First-principles data

InGe$_2$As (R3m, #160), temperature: 300 by Boltzmann equation in PET-MAD, on a structure that the potential relaxed and DFT didn't → isotropic average of the lattice thermal conductivity κ$_l$ at room temperature from MLP-based BTE calculations 19.92 W m⁻¹ K⁻¹, highest principal lattice thermal conductivity at room temperature from the Peierls–Boltzmann equation with a machine-learned force field 20.26 W m⁻¹ K⁻¹, phonon thermal conductivity κ$_{ph}$ in the direction where it is lowest, from the Boltzmann equation with an ML potential at room temperature 19.23 W m⁻¹ K⁻¹, highest-to-lowest directional ratio of lattice thermal conductivity κ$_l$ at room temperature obtained by solving the BTE with a machine learning potential (MLP) 1.05, directionally averaged lattice thermal conductivity κ$_L$ of the isotopically pure crystal at room temperature from the phonon BTE with an ML potential 20.46 W m⁻¹ K⁻¹, mean relative phonon linewidth at room temperature (BTE, machine-learning potential) 0.80 %
AlAgGe$_2$P$_4$ (I-42m, #121), temperature: 300 by Boltzmann equation in PET-MAD, on a structure that the potential relaxed and DFT didn't → isotropic average of the lattice thermal conductivity κ$_l$ at room temperature from MLP-based BTE calculations 11.38 W m⁻¹ K⁻¹, highest principal lattice thermal conductivity at room temperature from the Peierls–Boltzmann equation with a machine-learned force field 12.21 W m⁻¹ K⁻¹, phonon thermal conductivity κ$_{ph}$ in the direction where it is lowest, from the Boltzmann equation with an ML potential at room temperature 9.72 W m⁻¹ K⁻¹, highest-to-lowest directional ratio of lattice thermal conductivity κ$_l$ at room temperature obtained by solving the BTE with a machine learning potential (MLP) 1.26, directionally averaged lattice thermal conductivity κ$_L$ of the isotopically pure crystal at room temperature from the phonon BTE with an ML potential 11.65 W m⁻¹ K⁻¹, mean relative phonon linewidth at room temperature (BTE, machine-learning potential) 0.93 %
WTa$_2$EuS$_6$ (P-62m, #189), temperature: 300 by Boltzmann equation in PET-OMat, on a structure that the potential relaxed and DFT didn't → isotropic average of the lattice thermal conductivity κ$_l$ at room temperature from MLP-based BTE calculations 11.04 W m⁻¹ K⁻¹, highest principal lattice thermal conductivity at room temperature from the Peierls–Boltzmann equation with a machine-learned force field 14.61 W m⁻¹ K⁻¹, phonon thermal conductivity κ$_{ph}$ in the direction where it is lowest, from the Boltzmann equation with an ML potential at room temperature 3.91 W m⁻¹ K⁻¹, highest-to-lowest directional ratio of lattice thermal conductivity κ$_l$ at room temperature obtained by solving the BTE with a machine learning potential (MLP) 3.74, directionally averaged lattice thermal conductivity κ$_L$ of the isotopically pure crystal at room temperature from the phonon BTE with an ML potential 11.42 W m⁻¹ K⁻¹, mean relative phonon linewidth at room temperature (BTE, machine-learning potential) 0.34 %
ZrHf$_2$N$_4$ (C2/m, #12), temperature: 300 by Boltzmann equation in PET-MAD, on a structure that the potential relaxed and DFT didn't → isotropic average of the lattice thermal conductivity κ$_l$ at room temperature from MLP-based BTE calculations 12.68 W m⁻¹ K⁻¹, highest principal lattice thermal conductivity at room temperature from the Peierls–Boltzmann equation with a machine-learned force field 15.85 W m⁻¹ K⁻¹, phonon thermal conductivity κ$_{ph}$ in the direction where it is lowest, from the Boltzmann equation with an ML potential at room temperature 10.38 W m⁻¹ K⁻¹, highest-to-lowest directional ratio of lattice thermal conductivity κ$_l$ at room temperature obtained by solving the BTE with a machine learning potential (MLP) 1.53, directionally averaged lattice thermal conductivity κ$_L$ of the isotopically pure crystal at room temperature from the phonon BTE with an ML potential 12.82 W m⁻¹ K⁻¹, mean relative phonon linewidth at room temperature (BTE, machine-learning potential) 1.56 %
YNiSb (P63mc), temperature: 300 by Boltzmann equation in PET-MAD, on a structure that the potential relaxed and DFT didn't → isotropic average of the lattice thermal conductivity κ$_l$ at room temperature from MLP-based BTE calculations 3.51 W m⁻¹ K⁻¹, highest principal lattice thermal conductivity at room temperature from the Peierls–Boltzmann equation with a machine-learned force field 3.52 W m⁻¹ K⁻¹, phonon thermal conductivity κ$_{ph}$ in the direction where it is lowest, from the Boltzmann equation with an ML potential at room temperature 3.48 W m⁻¹ K⁻¹, highest-to-lowest directional ratio of lattice thermal conductivity κ$_l$ at room temperature obtained by solving the BTE with a machine learning potential (MLP) 1.01, directionally averaged lattice thermal conductivity κ$_L$ of the isotopically pure crystal at room temperature from the phonon BTE with an ML potential 3.57 W m⁻¹ K⁻¹, mean relative phonon linewidth at room temperature (BTE, machine-learning potential) 0.97 %; vs experimental value: YNiSb (F-43m): thermal conductivity 2.3 W/(m K) (300 K, lattice part)
MnMg$_3$O$_4$ (Pm-3m, #221), temperature: 300, grain: 20 by Boltzmann equation in PET-OMat, on a structure that the potential relaxed and DFT didn't (remark: without scattering by spins) → isotropic average of the lattice thermal conductivity κ$_l$ at room temperature from MLP-based BTE calculations 17.22 W m⁻¹ K⁻¹, highest principal lattice thermal conductivity at room temperature from the Peierls–Boltzmann equation with a machine-learned force field 17.22 W m⁻¹ K⁻¹, phonon thermal conductivity κ$_{ph}$ in the direction where it is lowest, from the Boltzmann equation with an ML potential at room temperature 17.22 W m⁻¹ K⁻¹, highest-to-lowest directional ratio of lattice thermal conductivity κ$_l$ at room temperature obtained by solving the BTE with a machine learning potential (MLP) 1.00, directionally averaged lattice thermal conductivity κ$_L$ of the isotopically pure crystal at room temperature from the phonon BTE with an ML potential 17.56 W m⁻¹ K⁻¹, MLIP lattice thermal conductivity in the a direction at room temperature from the phonon BTE 17.22 W m⁻¹ K⁻¹
PtZnF$_6$ (R-3, #148), temperature: 300 by Boltzmann equation in PET-OMat, on a structure that the potential relaxed and DFT didn't → isotropic average of the lattice thermal conductivity κ$_l$ at room temperature from MLP-based BTE calculations 5.53 W m⁻¹ K⁻¹, highest principal lattice thermal conductivity at room temperature from the Peierls–Boltzmann equation with a machine-learned force field 6.85 W m⁻¹ K⁻¹, phonon thermal conductivity κ$_{ph}$ in the direction where it is lowest, from the Boltzmann equation with an ML potential at room temperature 4.87 W m⁻¹ K⁻¹, highest-to-lowest directional ratio of lattice thermal conductivity κ$_l$ at room temperature obtained by solving the BTE with a machine learning potential (MLP) 1.41, directionally averaged lattice thermal conductivity κ$_L$ of the isotopically pure crystal at room temperature from the phonon BTE with an ML potential 5.54 W m⁻¹ K⁻¹, mean relative phonon linewidth at room temperature (BTE, machine-learning potential) 3.30 %
ZnSe (P4$_2$/mnm, #136), temperature: 300 by Boltzmann equation in PET-MAD, on a structure that the potential relaxed and DFT didn't → isotropic average of the lattice thermal conductivity κ$_l$ at room temperature from MLP-based BTE calculations 7.76 W m⁻¹ K⁻¹, highest principal lattice thermal conductivity at room temperature from the Peierls–Boltzmann equation with a machine-learned force field 9.90 W m⁻¹ K⁻¹, phonon thermal conductivity κ$_{ph}$ in the direction where it is lowest, from the Boltzmann equation with an ML potential at room temperature 6.70 W m⁻¹ K⁻¹, highest-to-lowest directional ratio of lattice thermal conductivity κ$_l$ at room temperature obtained by solving the BTE with a machine learning potential (MLP) 1.48, directionally averaged lattice thermal conductivity κ$_L$ of the isotopically pure crystal at room temperature from the phonon BTE with an ML potential 7.99 W m⁻¹ K⁻¹, mean relative phonon linewidth at room temperature (BTE, machine-learning potential) 2.13 %; vs experimental value: ZnSe (cubic, F-43m): thermal conductivity 18 W/(m K) (single crystal)